Calculated properties

Calculations on a (210) slab of CuHgBeAlTe₄ (No. 7) with r2SCAN+rVV10 yield a surface energy of 0.43 J/m².

With r2SCAN+rVV10, we obtain for Ga₂AlS₄ (No. 164) a bulk modulus of 41 GPa.

Calculations on Zr₂SbN₂ (No. 164) with r2SCAN yield a bulk modulus of 134 GPa.

Calculations on ordered Zr₀.₅Ti₀.₅Zn₂ (No. 216) with r2SCAN yield a shear modulus of 73 GPa and a Young's modulus of 181 GPa.

With r2SCAN+rVV10, we obtain for LiTi₅O₄ (No. 194) an energy of formation of -2.35 eV per atom.

With RPBE, we obtain for a (010) slab of Zn₃RuW₄O₁₆ (No. 13) an adsorption energy of CO by RPBE of -2.33 eV, an adsorption energy of H2O by RPBE of -0.83 eV and an adsorption energy of CO less that of H2O by RPBE of -1.50 eV.

With r2SCAN+rVV10, we obtain for a (021̄) slab of AgHgI₂ (No. 2) a surface energy of 0.21 J/m².

Calculations on Al₆CON₄ (No. 4) with r2SCAN yield a density of 3.20 g/cm³, an energy above competing phases of 32 meV/atom and a cohesive energy of 5.82 eV/atom.

Calculations on Nb₄O₉ (No. 83) with r2SCAN yield a mean surface energy of the equilibrium shape of 0.46 J/m², a share of the equilibrium shape on its main form of face of 52 %, a flatness of the equilibrium shape of 1, an elongation of the equilibrium shape of 2.58, a sphericity of the equilibrium shape of 0.83 and a formation energy of a 5 nm particle of -2.642 eV per atom.

Calculations on LiAlSiTeSe₃ (No. 1) with r2SCAN+rVV10 yield a volume of 25.5 Å³ per atom.

Calculations on the (130) surface of CsLaZnTe3 (Cmcm) with r2SCAN+rVV10 yield a surface energy of 0.33 J/m².

With HSE06, we obtain for LiGeSe₂ (No. 14) a theoretical band gap of 2.26 eV. Measurements on LiGeSe2 (P-1) find a band gap of 2.08 eV (UV-visible-NIR diffuse reflectance).

With r2SCAN+rVV10, we obtain for Li₇BiS₂ (No. 109) a net moment of 0.00 μB per atom.

Calculations on strontium titanium oxide (No. 167) with r2SCAN yield a theoretical least direct gap of 2.32 eV. When SrTiO3 (cubic perovskite, Pm-3m) is measured, the smallest direct gap is 3.75 eV (Γ-Γ).

With r2SCAN+rVV10, we obtain for CsCl-type LaTl an energy of formation of -0.55 eV per atom.

Calculations on a (101̄2) slab of NaSnN (No. 186) with r2SCAN+rVV10 (remark: may be polar) yield a surface energy of 1.08 J/m².

With DD-r2SCANH with spin-orbit coupling, we obtain for Al₃TaN₄ (No. 186) a theoretical band gap of 1.15 eV.

Calculations on ThPd₅Cd₂ (No. 55) with r2SCAN yield a density of 11.30 g/cm³, an energy above competing phases of 158 meV/atom, a cohesive energy of 4.12 eV/atom and a states at Fermi level of 0.36 per eV per atom.

Calculations on Mg6ZnAlSbTe7 (Pmn21) with HSE06 yield a complexity factor of the holes in HSE06 of 1.1, a hole mass in HSE06, in the lightest direction of 0.29 mₑ, an assured complexity factor of the holes in HSE06 of 1.1 and an assured density-of-states mass of the holes in HSE06 of 0.56 mₑ.

With r2SCAN, we obtain for a (110) slab of Sc₄Ir₇As₆ (No. 229) a surface energy of 1.19 J/m².

With r2SCAN, we obtain for MnTaW₆Se₁₆ (No. 38) a volume of 21.8 Å³ per atom.

Calculations on YMg₁₆Si₇O₃₁F (No. 160) with r2SCAN0 yield an energy of formation of -3.11 eV per atom.

With r2SCAN, we obtain for Pd₂AuAl (No. 123) a bulk modulus of 166 GPa.

Calculations on LuSnF₇ (No. 14) with r2SCAN yield an electronic permittivity by r2SCAN of 2.23.